tetragonal ScPt2 (I4/mmm)
functional: PET-OMat-S (machine-learned potential)
min. optical phonon freq. at Γ (imag. as negative): 57.72 cm⁻¹

orthorhombic zinc metastannate (ZnSnO3) (Amm2)
functional: HSE06
volumetric mass density: 4.606 g/cc
nearest-neighbor distance averaged over all atoms: 1.959 Å
lattice parameter along the a axis: 3.203 Å
cell length b: 5.860 Å
unit-cell parameter c: 8.915 Å
⟨dNN⟩ (Sn site, 4-fold coordination): 1.945 Å

monoclinic Ag2Al2STeSe2 (C2), ε_biax = -0.5% in the (001) plane
functional: PBEsol
remark: without LO-TO splitting
highest-frequency Γ mode without LO–TO splitting: 409 cm⁻¹

orthorhombic LaAuS2 (Pnnm)
functional: PET-OMat-S (machine-learned potential)
cell volume per atom: 26.0 Å³ per atom

orthorhombic Mg3HgO4 (Imm2)
functional: PBEsol
remark: without LO-TO splitting
highest-frequency Γ mode without LO–TO splitting: 582 cm⁻¹

tetragonal SrPd2P2 (P4/mmm)
functional: HSE03+SOC
cell volume per atom: 17.8 Å³ per atom
experiment: SrPd2P2 (I4/mmm): volume 17.48 Å³/atom (diffraction)

hexagonal rubidium cadmium chloride (RbCdCl3) (P6_3/mmc), ε_biax = +0.75% in the (10-10) plane
functional: PET-OMat-S (machine-learned potential)
cell volume per atom: 31.3 Å³ per atom
experiment: unstrained RbCdCl3 (Pnma): volume 26.90 Å³/atom (diffraction)

Lu2Rh2Sb (Immm)
functional: OFR2
cell volume per atom: 19.8 Å³ per atom